Simulation summary

We ran DFT (PBEsol) on cubic ZnTe [F-43m] (shear strain of +1.5% between the [110] and [001] directions) and found that its calculated E_g^dir is 1.184 eV. In the lab, unstrained ZnTe (F-43m) shows a band gap of 2.26 eV (bulk).
We ran HSE06 hybrid DFT on tetragonal La2NbAsO8 [I-4m2] and found that its calculated E_g^dir is 6.068 eV.
We ran HSE06 hybrid DFT on α-Li2O (uniaxial strain ε = +0.5% along [001]) and found that its calculated E_g^dir is 7.018 eV.
We ran HSE06 hybrid DFT on orthorhombic Al3PAs2 [Imm2] (P = 4 GPa) and found that its calculated E_g^dir is 2.210 eV.
When trigonal FrAu3S2 [P-3m1] is calculated with LDA (VWN), the calculated E_g^dir is 2.267 eV.
We ran HSE06 hybrid DFT on tetragonal CsPbI3 [I4/mcm] and found that its calculated E_g^dir is 2.082 eV.
When trigonal ZrSn2S3Se3 [P3m1] (uniaxial strain ε = +0.75% along [11-20]) is calculated with GW (G₀W₀@r2SCAN), the calculated E_g^dir is 2.133 eV.
When Na2SnGeCl6 [R3] is calculated with HISS, the calculated E_g^dir is 5.200 eV, the directionally averaged hole effective mass (harmonic mean) is 1.933 m_e, the isotropic shear modulus μ (Hill approximation) is 3.68 GPa, the aggregate Young's modulus Y (VRH) is 9.24 GPa, the elastic constant C11 is 13.20 GPa and the elastic constant C12 is 6.41 GPa.
When monoclinic ordered Hg0.5Zn0.5Se [Cm] (P = 2 GPa) is calculated with evGW@r2SCAN, the calculated E_g^dir is 0.999 eV.
We ran PBE0 on scheelite-type YVO4 [I4_1/a] and found that its calculated E_g^dir is 5.151 eV. Measurements on YVO4 (zircon, I41/amd) find a band gap of 3.8 eV (single crystal, optical absorption and reflectance).
When rutile SnO2 [P4_2/mnm] (-3% biaxial (110) strain at constant perpendicular cell length) is calculated with PBEsol+D3, the calculated E_g^dir is 1.686 eV. Measurements on unstrained SnO2 (rutile, P42/mnm) find a band gap of 3.5 eV.
When Ca6ZrO8 [Fm-3m] is calculated with SCAN, the calculated E_g^dir is 4.596 eV.
When orthorhombic SiO2 [C222_1] is calculated with HSE06 hybrid DFT, the calculated E_g^dir is 7.481 eV. Experiment gives SiO2 (P42/mnm) an optical gap of 8.75 eV (single crystal, 290 K, optical absorption threshold).
We ran HSE06 hybrid DFT on monoclinic BaSr2Cd2O5 [C2/m] and found that its calculated E_g^dir is 3.211 eV.
When InGaPSb [P3m1] (+4.5% shear strain between [0001] and [1-100]) is calculated with SCAN (remark: doubtful: the gap is so narrow that the bands may be crossed or inverted), the calculated E_g^dir is 0.125 eV.
We ran DSH+SOC on triclinic LuMoO4Cl [P-1] (+2% biaxial (001) strain at constant perpendicular cell length) and found that its calculated E_g^dir is 5.617 eV.
When tetragonal BaZrO3 [I4/mcm] (shear strain of +1.5% between the [110] and [001] directions) is calculated with HSE06 hybrid DFT, the calculated E_g^dir is 4.680 eV. When unstrained BaZrO3 (cubic perovskite, Pm-3m) is measured, the smallest direct gap is 4.86 eV (UV-visible transmittance).
When 2H-AgAlO2 ((0001) biaxial strain, ε = -1%) is calculated with HSE06 hybrid DFT, the calculated E_g^dir is 4.101 eV.
When monoclinic RbHBrI [Pm] (keeping the CsHBrI lattice) is calculated with HSE06 hybrid DFT, the calculated E_g^dir is 4.551 eV.
When orthorhombic Zr2TiSiO8 [Imm2] is calculated with HSE06 hybrid DFT, the calculated E_g^dir is 4.004 eV.
We ran DD-r2SCANH on trigonal BaMg5P4 [P-3m1] and found that its calculated E_g^dir is 2.514 eV.
We ran DD-r2SCANH on tetragonal InSbS4 [I-4] and found that its calculated E_g^dir is 3.389 eV.
We ran HLE16 on tetragonal ordered AlP0.8As0.2 [I-4] (P = 1 GPa) and found that its calculated E_g^dir is 3.122 eV.
When double perovskite NaLa2TaO6 (uniaxial strain ε = +3% along [100]) is calculated with HISS, the calculated E_g^dir is 6.644 eV.